Calculated properties

## HAlO2 [Cmc21]
PBE+D3(BJ) results
volume: 8 Å³/atom
experiment: volume = 8.16 Å³/atom (diffraction)

## GaAlNAs [P3m1]
DFT (PBEsol) results
volume: 16 Å³/atom

## vacancy-ordered double perovskite Cs2TeBr6 [Fm-3m]
PBE+D3(BJ) results
volume: 37 Å³/atom
experiment: volume = 35.71 Å³/atom (diffraction)

## CdZnAl2Ga2O8 [Imm2]
MACE-MPA-0 (machine-learned potential) results
volume: 11 Å³/atom

## Ti<sub>2</sub>CN [R-3m]
DFT-LDA results
volume: 9 Å³/atom

## Na<sub>8</sub>Tl<sub>2</sub>Cl<sub>7</sub>FBr<sub>2</sub> [Pm]
DFT (PBEsol) results
volume: 23 Å³/atom

## ordered Hf<sub>0.5</sub>Zr<sub>0.5</sub>Ge<sub>0.5</sub>Si<sub>1.5</sub> [C2]
DFT (PBEsol) results
volume: 16 Å³/atom

## SnSi3Ge4 [P-43m]
GFN1-xTB (tight binding) results
volume: 24 Å³/atom

## Cd6S3TeSe2 [P31m]
PET-OMat-S (machine-learned potential) results
volume: 29 Å³/atom

## SiO<sub>2</sub> [Cc]
r2SCAN meta-GGA results
volume: 15 Å³/atom
experiment: volume = 14.74 Å³/atom (diffraction)

## matlockite-type BaHCl
DFT (PBE) results
volume: 24 Å³/atom
experiment: volume = 23.29 Å³/atom (diffraction)

## ilmenite-type LiNbO<sub>3</sub> [R-3]
r2SCAN+rVV10 results
volume: 11 Å³/atom
experiment: volume = 11.26 Å³/atom (diffraction)

## Al3In9S14 [Pm]
PET-OMat-S (machine-learned potential) results
volume: 23 Å³/atom

## ordered AlP<sub>0.5</sub>Sb<sub>0.5</sub> [P-4m2]
PET-MAD-S 1.6 (machine-learned potential) results
volume: 25 Å³/atom

## BiSb<sub>3</sub>Se<sub>3</sub>Te<sub>3</sub> [Cm]
PBE+D3 results
volume: 31 Å³/atom

## ordered LiAl<sub>0.5</sub>Ga<sub>0.5</sub>C [P-4m2]
DFT-LDA results
volume: 10 Å³/atom

## BaPbNb<sub>2</sub>O<sub>6</sub> (barium lead niobium oxide) [P4/mmm]
MACE-MPA-0 (machine-learned potential) results
volume: 14 Å³/atom

## SrSi2 [P4332]
PET-OMAD-S (machine-learned potential) results
volume: 23 Å³/atom
experiment: volume = 23.26 Å³/atom (diffraction)

## ordered Si<sub>0.75</sub>Ge<sub>0.25</sub>O<sub>2</sub> [P1]
r2SCAN+D3(BJ)-ATM results
volume: 17 Å³/atom

## hexagonal diamond Sn [P6<sub>3</sub>/mmc]
DFT (PBE) results
volume: 37 Å³/atom
experiment: Sn (I41/amd): volume = 27.05 Å³/atom (diffraction)

## CuPt-ordered In<sub>0.5</sub>Ga<sub>0.5</sub>As [R3m]
DFT (PBEsol) results
volume: 25 Å³/atom

## ordered Zn<sub>0.75</sub>Cd<sub>0.25</sub>Se [P-43m]
DFT (PBE) results
volume: 25 Å³/atom

## ordered In<sub>0.5</sub>Ga<sub>1.5</sub>C<sub>3</sub>N<sub>6</sub> [R3]
DFT (PBEsol) results
volume: 12 Å³/atom

## ordered Cd<sub>0.25</sub>Hg<sub>0.75</sub>S [P-43m]
optB88-vdW results
volume: 27 Å³/atom

## ScGaO3 [R3c]
r2SCAN+rVV10 results
volume: 11 Å³/atom

## ordered Mg<sub>0.5</sub>Cd<sub>0.5</sub>S<sub>0.25</sub>Se<sub>0.25</sub>Te<sub>0.5</sub> [Pmm2]
PET-MAD-S 1.6+D3(BJ) (machine-learned potential) results
volume: 29 Å³/atom

## ilmenite-type AgBiO<sub>3</sub>
DFT (PBEsol) results
volume: 14 Å³/atom
experiment: volume = 14.81 Å³/atom (diffraction)

## ordered In<sub>0.75</sub>Al<sub>0.125</sub>Ga<sub>0.125</sub>As<sub>0.5</sub>Sb<sub>0.5</sub> [Pm]
PET-OMAD-S (machine-learned potential) results
volume: 30 Å³/atom

## ordered Cs<sub>0.5</sub>K<sub>0.5</sub>Cl [P4/mmm]
DFT-LDA results
volume: 28 Å³/atom

## AlBP<sub>2</sub> [P-4m2]
LAK results
volume: 16 Å³/atom

## zinc-blende CdO
WC results
volume: 16 Å³/atom
experiment: CdO (Fm-3m): volume = 12.95 Å³/atom (diffraction)

## α-Na<sub>2</sub>MoO<sub>4</sub>
PET-OMat-S (machine-learned potential) results
volume: 14 Å³/atom
experiment: volume = 13.50 Å³/atom (298 K, diffraction)